According to r2SCAN, the (010) surface plane of orthorhombic BaMg2UN4 in Fmm2 has a surface energy of 0.72 J m⁻². At the r2SCAN level, the (112) surface plane of tetragonal ZrMoAl6 in P4/mmm shows a work function φ of 4.07 eV. According to r2SCAN, the (010) surface of Ta3Mo in Immm has a work function φ of 4.77 eV. At the HSE06 level, CaAsP2 in P-1 shows a net magnetization of 0.00 μB/atom. According to r2SCAN, Sm3NiSi2 in Pnma has a G-modulus of 43 GPa and a Young's modulus of 108 GPa. At the r2SCAN level, RbAu3Al4 in P4/mmm shows a mass density of 7.27 g/cc, a signed distance to the hull of all other phases (positive above) of 105 meV per atom, a cohesive energy of 3.52 eV per atom and a density of states at the Fermi energy of 0.37 per eV per atom. According to r2SCAN, orthorhombic CuHgTeI in Pna2_1 has a net magnetization of 0.00 μB/atom. According to r2SCAN, KNaMg2Si4O10F2 in C2/m has a κ_lat along the a axis at 300 K from the phonon Boltzmann equation in r2SCAN of 11.44 W m⁻¹ K⁻¹, a r2SCAN lattice thermal conductivity κL in the b direction at 300 K from the phonon Boltzmann equation of 11.50 W m⁻¹ K⁻¹, a lattice thermal conductivity along [001] at 300 K obtained by solving the BTE with r2SCAN force constants of 1.32 W m⁻¹ K⁻¹, a mean free path above which phonons carry half of the heat at 300 K (Boltzmann transport, r²SCAN) of 9.7 nm, a direction-averaged phonon thermal conductivity of the isotopically pure crystal at 300 K from the Boltzmann transport equation with r2SCAN of 8.00 W m⁻¹ K⁻¹ and a four-phonon scattering fraction for heat-carrying modes at 300 K from the Boltzmann transport equation with r2SCAN of 16.1 %. According to HSEsol, tetragonal V2O5 in P4/n has an atomic volume of 12.8 Å³ per atom. As measured, V2O5 (Pmmn) has a volume of 12.91 Å³/atom (diffraction). At the r2SCAN+rVV10 level, orthorhombic ZnBeO2 in Pna2_1 shows a net magnetization of 0.00 μB/atom. According to r2SCAN, the (0001) surface of Li2SrAg2Sb2 in R-3m has a surface energy of 0.38 J m⁻². According to HSE06, monoclinic CdZn2Te3 in Cc (temperature: 300) has a lattice thermal conductivity along the most conductive direction at 300 K from the Boltzmann transport equation with HSE06 of 6.84 W m⁻¹ K⁻¹, an orientation-averaged phonon thermal conductivity at 300 K excluding phonon-isotope scattering (BTE with the HSE06 hybrid functional) of 6.56 W m⁻¹ K⁻¹, a 4-phonon scattering normalised by total scattering for heat-transporting modes at 300 K (phonon Boltzmann equation, HSE06 hybrid DFT) of 15.9 %, a HSE06 BTE mean free path Λ50 at 50% thermal conductivity accumulation at 300 K of 168.0 nm, an a-axis lattice thermal conductivity at 300 K (BTE, HSE06) of 6.64 W m⁻¹ K⁻¹ and a κph,b (300 K, HSE06 BTE) of 6.07 W m⁻¹ K⁻¹. At the r2SCAN level, cubic PtBiSb in P2_13 shows a net magnetization of 0.00 μB/atom. At the r2SCAN level, the (101) surface plane of orthorhombic HfNiSi in Pnma (no spin) shows a surface energy of 2.32 J m⁻². According to r2SCAN+rVV10, IrTe6Cl3 in R-3c has a κ_lat along the a axis at 300 K from the phonon Boltzmann equation in r2SCAN of 0.63 W m⁻¹ K⁻¹, a r2SCAN lattice thermal conductivity κL in the b direction at 300 K from the phonon Boltzmann equation of 0.63 W m⁻¹ K⁻¹, a lattice thermal conductivity along [001] at 300 K obtained by solving the BTE with r2SCAN force constants of 3.08 W m⁻¹ K⁻¹, a mean free path above which phonons carry half of the heat at 300 K (Boltzmann transport, r²SCAN) of 15.5 nm, a direction-averaged phonon thermal conductivity of the isotopically pure crystal at 300 K from the Boltzmann transport equation with r2SCAN of 1.46 W m⁻¹ K⁻¹ and a four-phonon scattering fraction for heat-carrying modes at 300 K from the Boltzmann transport equation with r2SCAN of 19.0 %. At the r2SCAN level, monoclinic Li3RuO4 in P2/c shows a bulk modulus B0 of 100 GPa.